Calculated properties

| crystal | space group | case | theory | remark | result | measured |
|---|---|---|---|---|---|---|
| C10H2F2O2S2 | C2/c | - | DFT-LDA | - | theoretical E<sub>g</sub> 1.0 eV | - |
| intermetallic Ti<sub>4</sub>MnCu<sub>3</sub> | P4/mmm, No. 123 | - | MACE-MPA-0 (machine-learned potential) | without LO-TO splitting | highest phonon wavenumber at q = 0 (without LO–TO splitting) 248 cm⁻¹ | - |
| Hf2CoAl4 | Cm | - | PET-OMat-S (machine-learned potential) | without LO-TO splitting | highest phonon wavenumber at q = 0 (without LO–TO splitting) 316 cm⁻¹ | - |
| ordered Cu<sub>2</sub>CdSn<sub>0.5</sub>Si<sub>0.5</sub>SSe<sub>3</sub> | Cm, No. 8 | - | SevenNet-l3i5 (machine-learned potential) | - | mean atomic volume 23 A^3/atom | - |
| AlBN<sub>2</sub> | P3m1, No. 156 | +0.75% biaxial strain parallel to (0001) | DFT (PBEsol) | - | static dielectric constant ε<sub>0</sub> 11 | - |
| intermetallic Ag<sub>5</sub>Mg<sub>3</sub> | C2/m, No. 12 | - | HSE03 | - | theoretical E<sub>g</sub> 0.0 eV | - |
| KHTeO<sub>3</sub> | P-1, No. 2 | - | HSE06+BSE | - | binding energy E<sub>bind</sub> of the lowest momentum-direct exciton 1.109 eV; E<sub>X</sub> (lowest bright state) 3.873 eV; n<sub>BSE</sub>(589 nm) 1.910 | - |
| Cr<sub>4</sub>Co<sub>2</sub>CAs | P-3m1, No. 164 | - | DFT (r2SCAN) | without LO-TO splitting | highest phonon wavenumber at q = 0 (without LO–TO splitting) 723 cm⁻¹ | - |
| C<sub>6</sub>HBr<sub>2</sub>N<sub>3</sub>O<sub>6</sub> | C2, No. 5 | pressurized to 1.5 GPa | HSE06+D3 | - | mean atomic volume 13 A^3/atom | C6HBr2N3O6 (C2) at ambient pressure: volume = 14.61 Å³/atom (296 K, diffraction) |
| inverse Heusler Mn2CoAl | F-43m | - | DFT (PBEsol) | doubtful | cell length a 5.650 Å; density ρ 7.211 g/cm³; mean nearest-neighbour distance 2.446 Å; min. Mn–1NN distance 2.446 Å; longest Mn–X distance (X = first-shell neighbor) 2.446 Å | a = 5.798 Å (polycrystal, powder X-ray diffraction) |
| AgCo7 | P-6m2 | - | BEEF-vdW | - | DOS within ~0.2 eV of E<sub>F</sub> 0.777 states/eV per atom; near-E<sub>F</sub> spin polarization -64.15 %; maximum local spin moment 1.695 μ_B | - |
| ordered ZnSn<sub>0.5</sub>Si<sub>0.5</sub>As<sub>2</sub> | Ama2, No. 40 | - | DFT (r2SCAN) | - | density ρ 5.093 g/cm³; mean nearest-neighbour distance 2.410 Å; cell length a 8.107 Å; lattice parameter b 8.099 Å; cell length c 11.46 Å; ⟨d<sub>NN</sub>⟩ (Si site, 4-fold coordination) 2.439 Å | - |
| AgGa6Sn | P4/mmm | - | DFT (PBEsol) | - | DOS within ~0.2 eV of E<sub>F</sub> 0.391 states/eV per atom | - |
| cubic YOH | F-43m, No. 216 | - | DFT (PBEsol) | - | E<sub>form</sub> -2.4 eV/atom | - |
| silver lithium tungsten oxide (AgLiWO<sub>4</sub>) | I-4, No. 82 | - | DFT (r2SCAN) | - | mean atomic volume 16 A^3/atom | - |
| magnesium beryllium telluride (MgBe<sub>3</sub>Te<sub>4</sub>) | P-43m, No. 215 | - | PET-OMat-S (machine-learned potential) | - | mean atomic volume 26 A^3/atom | - |